Calculations on a 2D form of 2H-tin disulfide (No. 164) (3L) with r2SCAN+D3(BJ) (remark: doubtful: it includes the strain energy of another functional's geometry) yield a cleavage energy Ecl of 0.3 J/m^2.
Calculations on TaZrC2(10-10) (No. 166) (3.7 Å thick layer) with MACE-MPA-0 (machine-learned potential) yield a specific surface energy of 2.8 J/m^2.
Calculations on a neutral Al-on-Ta antisite defect in Al2TaTi (No. 47) (32-atom simulation cell) with DFT (PBEsol) yield a mean outward relaxation of the nearest neighbours around the defect of -0.015 Å and a largest displacement of a host atom of 0.072 Å.
With PBE+D3(BJ), we obtain for Al2PAs (R3m) an atomic volume of 22 Å^3/atom.
With MEAM (force field), we obtain for L1₁-ordered CuPt(11-20) (9.6 Å thick layer) a specific surface energy of 2.0 J/m^2.
Calculations on a thin (110)-oriented layer of InPd (around 14 Å in thickness) with DFT (PBEsol) yield a work function of 4.6 eV.
With DFT-LDA, we obtain for a substitutional Ag impurity at the Mn site in manganese titanate (No. 161) (1 in every 8 substituted) a total magnetic moment per cell of 4 μB and a max. atomic spin moment ms of 4.452 μB.
With r2SCAN meta-GGA, we obtain for HfTi3O8 (Amm2) a static εr of 39.
With MEAM (force field), we obtain for bcc iron(110) (No. 229) (9.8 Å thick layer) a specific surface energy of 2.3 J/m^2. In the lab, Fe (bcc, Im-3m) shows a mean surface energy of 2.1 J/m².
With PBE0@PBE, we obtain for ordered W0.5Mo0.5O3 (No. 6) a theoretical electronic band gap of 3.6 eV.
With DFT (PBE), we obtain for AlIn6 (No. 12) an enthalpy of formation of 0.1 eV atom⁻¹.
Calculations on InAgLi2(110) (No. 216) (9.2 Å thick layer) with r2SCAN meta-GGA yield an average DOS within approximately ±0.2 eV of the Fermi level of 0.274 states/eV per atom.
Calculations on the (110) surface of CdO (Fm-3m) (6.6 Å film) with r2SCAN+rVV10 yield a work function of 5.1 eV.
Calculations on Si3C2Ge (C2) with SevenNet-0 (machine-learned potential) yield a bulk modulus K of 144 GPa.
Calculations on AlGa2As3(010) (No. 44) (12.1 Å thick layer) with DFT (PBE) (remark: doubtful: it includes the strain energy of another functional's geometry) yield a specific surface energy of 0.5 J/m^2.
With DFT (PBEsol), we obtain for Ag2BaS2 (No. 12) ((10-10) biaxial strain, ε∥ = -3%) a unit-cell parameter a of 7.662 Å, a cell parameter along the b axis of 4.185 Å and a c-axis lattice parameter of 6.933 Å.
Calculations on SiSn (C2/m) with GFN1-xTB (tight binding) yield an atomic volume of 27 Å^3/atom.
Calculations on a 2D form of ordered W0.5Mo0.5Se2 (No. 51) (2L) with DFT-LDA yield a theoretical electronic band gap of 1.2 eV. Measurements on W0.5Mo0.5Se2 (monolayer, P63/mmc) find an optical gap of 1.57 eV (monolayer, 300 K, photoluminescence).
Calculations on a neutral In vacancy in In2GaAlO6 (P-6m2) (30-atom cell) with DFT (PBE) yield a mean outward relaxation of the nearest neighbours around the defect of 0.249 Å and a largest displacement of a host atom of 0.265 Å.
With r2SCAN meta-GGA, we obtain for rutile titanium dioxide(110) (6.5 Å thick layer) a theoretical electronic band gap of 2.8 eV. In the lab, bulk TiO2 (rutile, P42/mnm) shows a band gap of 3.1 eV (bulk).
Calculations on ordered Hf0.25Zr0.75S2 (No. 21) with r2SCAN meta-GGA yield an enthalpy of formation of -1.7 eV atom⁻¹.
Calculations on cesium magnesium fluoride (No. 221) with r2SCAN meta-GGA yield a theoretical electronic band gap of 8.1 eV.
With r2SCAN meta-GGA, we obtain for Ge3TiO8 (No. 12) a unit-cell parameter a of 8.916 Å, a cell parameter along the b axis of 5.815 Å, a c-axis lattice parameter of 4.460 Å and a conventional unit cell angle β of 90.24 deg.
With r2SCAN meta-GGA, we obtain for neutral Cu at an interstitial site in sodium orthostannate (No. 2) (36-atom simulation cell) a theoretical maximum bandgap in the neighbourhood of the Fermi energy of 1.769 eV and a theoretical energy separation between the highest filled and lowest empty states of 0.000 eV.
Calculations on BiScO2Se (No. 63) with DFT (PBE) yield a CBM effective mass of 0.55 m0.
Calculations on a substitutional Se impurity at the N site (site 1 of 2) in phenacite-type germanium nitride (1 in every 16 substituted) with PBE+D3(BJ) (remark: doubtful: it includes the strain energy of another functional's geometry) yield a ΔE_sub of 3.0 eV.
Calculations on ordered Hf0.5Zr0.5Se2(100) (No. 119) (5.3 Å thick layer) with DFT (PBEsol) yield a mean nearest-neighbour distance of 2.528 Å, a film thickness t from the outermost nuclear positions of 3.376 Å and a smallest interatomic separation of 2.471 Å.
With r2SCAN+D3(BJ), we obtain for a substitutional As impurity at the Te site (site 1 of 2) in MoSeTe (No. 31) (25% As-doped) a unit-cell parameter a of 3.367 Å, a cell parameter along the b axis of 6.166 Å, a c-axis lattice parameter of 12.78 Å, an average bond length at the dopant site (3 nearest neighbors) of 2.525 Å and a ΔV/V (per-atom volumes) of -5.229 %.
Calculations on Hf substituting for Nb in TaNbC2 (P-6m2) (1 in 8) with vdW-DF (remark: doubtful) yield an average DOS within approximately ±0.4 eV of the Fermi level of 0.373 states/eV per atom.
Calculations on copper aluminum ditelluride (No. 166) with PET-MAD-S 1.6 (machine-learned potential) yield an atomic volume of 23 Å^3/atom.
With DFT (PBEsol), we obtain for the (11-20) surface of SrCd2PSb (P3m1) (9.0 Å film) an electron affinity of 3.6 eV.
Calculations on ordered Mg0.5Zn0.5O (No. 12) with PBE+D3(BJ) yield a theoretical maximum bandgap in the neighbourhood of the Fermi energy of 2.159 eV and a theoretical energy separation between the highest filled and lowest empty states of 2.159 eV. As measured, Mg0.5Zn0.5O (alloy, P63mc) has a band gap of 4.5 eV (film).